{"formula": "cubic BAs", "sg": "F-43m", "xc": "RPBE", "remark": "without LO-TO splitting", "top zone-centre optical mode [cm⁻¹]": 670, "measured": "highest zone-centre phonon = 698 cm⁻¹ (zinc blende, single crystal, 294 K, Raman spectroscopy)"}
{"formula": "orthorhombic CsTmCdTe3", "sg": "Cmcm", "xc": "vdW-DF2", "unit-cell parameter a [Å]": 4.636, "length of lattice vector b [Å]": 17.276, "c [Å]": 12.188, "measured": "a = 4.457, b = 16.824, c = 11.696 Å (293 K, diffraction, on the paper's own axes)"}
{"formula": "double perovskite Cs2NaFeCl6", "sg": "Fm-3m", "xc": "r2SCAN", "atomization energy per atom [eV/atom]": 3.32}
{"formula": "rock-salt ThS", "xc": "PBE", "E_form [eV/atom]": -1.85, "measured": "formation enthalpy = -100 kcal/mol (298 K)"}
{"formula": "NaCl-type TmAs", "xc": "PBEsol", "remark": "4f levels left out", "calculated E_gap [eV]": 0.00}
{"formula": "zinc-blende GaP", "case": "on the r2SCAN structure", "xc": "PBEsol-1/2", "calculated direct gap E_g^dir [eV]": 2.81, "measured": "smallest direct gap = 2.89 eV (zincblende, 0 K)"}
{"formula": "marshite (CuI)", "case": "on the r2SCAN+rVV10 structure", "xc": "an optimally tuned hybrid with spin-orbit coupling", "calculated direct gap E_g^dir [eV]": 2.99, "measured": "band gap = 2.95 eV"}
{"formula": "orthorhombic Al2W3O12", "xc": "HSE06", "bulk modulus B_0 [GPa]": 68}
{"formula": "brown phase BaNd2CuO5", "xc": "HSE06", "E_form [eV/atom]": -2.69}
{"formula": "α-GaN", "xc": "revPBE+D3", "remark": "the highest polar mode's", "TO phonon frequency at Γ [cm⁻¹]": 546, "measured": "zone-centre TO phonon = 559 cm⁻¹ (wurtzite, E1)"}
{"formula": "zinc-blende AgI", "xc": "r²SCAN+D3", "ε_inf": 4.70, "measured": "electronic permittivity = 4.72 (zinc blende)"}
{"formula": "tetragonal CdMoTeO6", "sg": "P-421m", "case": "on the r2SCAN+rVV10 structure", "xc": "B3LYP", "calculated direct gap E_g^dir [eV]": 4.79, "measured": "band gap = 3.59 eV (tetragonal)"}
{"formula": "Li2In2GeSe6", "sg": "Cc", "xc": "r²SCAN+rVV10", "atomization energy per atom [eV/atom]": 3.44}
{"formula": "alpha′-NaV2O5", "xc": "HSEsol", "remark": "in its own antiferromagnetic order", "net magnetization [Bohr magnetons per atom]": 0.00}
{"formula": "orthorhombic EuMnO3", "sg": "Pnma", "xc": "PBE0", "bulk modulus B_0 [GPa]": 156, "measured": "bulk modulus = 185 GPa (orthorhombic, synchrotron XRD)"}
{"formula": "skutterudite RhSb3", "xc": "PBE", "cell volume per atom [Å³/atom]": 25.7, "measured": "volume = 24.59 Å³/atom (diffraction)"}